{"formula": "tetragonal In3 S4", "sg": "I41/amd, no. 141", "case": "chromium replacing indium (6-fold site), 1 out of 12", "xc": "DFT-PBEsol", "lattice constant a [Å]": 7.678, "lattice constant c [Å]": 10.85, "mean distance from the doped site to its 6 nearest neighbours [Å]": 2.368, "change in volume per atom [%]": -3.765}
{"formula": "monoclinic Ge2 Mg1 Sb7 Te14", "sg": "Cm, no. 8", "case": "far configuration", "xc": "DFT-HSE06", "theoretical gap between filled and empty levels [eV]": 0.000}
{"formula": "tetragonal Co4 Ni5", "sg": "I4/mmm, no. 139", "xc": "EAM (force field)", "lowest optical phonon at the zone centre (negative if imaginary) [cm⁻¹]": 172.3}
{"formula": "rhombohedral Al2 As1 P1", "sg": "R3m, no. 160", "xc": "DFT-HSE06", "theoretical widest gap near the Fermi level [eV]": 1.965, "theoretical gap between filled and empty levels [eV]": 1.965}
{"formula": "alpha-PbO2-type germanium(IV) oxide", "xc": "DFT-HSE06", "formation energy [eV per atom]": -1.66, "experiment": "GeO2 (P3121): formation enthalpy = -554.6 kJ/mol (at 298 K, by fluorine reaction calorimetry)"}
{"formula": "rhombohedral C6 Ca1", "sg": "R-3m, no. 166", "case": "(10-10) face, film thickness 6.2 Å", "xc": "PBEsol+D3(BJ)", "work function [eV]": 3.20}
{"formula": "cubic Sc4 Sn3", "sg": "I-43d, no. 220", "xc": "DFT-r2SCAN", "remark": "doubtful: the average over energy may be far from the value at the Fermi level itself, and can even change the other way", "density of states within about 0.4 eV of the Fermi level [states/eV per atom]": 0.601}
{"formula": "tetragonal Fe1 Ni1 Pt1", "sg": "P4mm, no. 99", "case": "neutral platinum monovacancy (next to 5 Fe and 8 Pt), 24-atom cell, μi = μi(pure element)", "xc": "DFT-PBEsol", "formation energy [eV]": 1.60}
{"formula": "orthorhombic Al2 Cu1 Pd6", "sg": "Fmmm, no. 69", "xc": "DFT-r2SCAN", "formation energy [eV per atom]": -0.62}
{"formula": "monoclinic F6 Mn2 Sr1", "sg": "C2/m, no. 12", "xc": "PBEsol+DMFT", "remark": "not the ground state", "largest lasting moment of a d shell in the paramagnet [μB]": 4.920, "largest instantaneous moment of a d shell [μB]": 4.928}
{"formula": "tetragonal Ba3 N2 O1 Zn1", "sg": "P4/mmm, no. 123", "case": "arsenic replacing nitrogen, 1 out of 8", "xc": "DFT-HSE06", "lattice constant a [Å]": 4.138, "lattice constant c [Å]": 9.480, "mean distance from the doped site to its nearest neighbour [Å]": 2.194, "change in volume per atom [%]": 5.146}
{"formula": "AlB2-type chromium diboride", "case": "(10-11) face, film thickness 7.7 Å", "xc": "DFT-PBEsol", "surface energy [J/m²]": 1.56}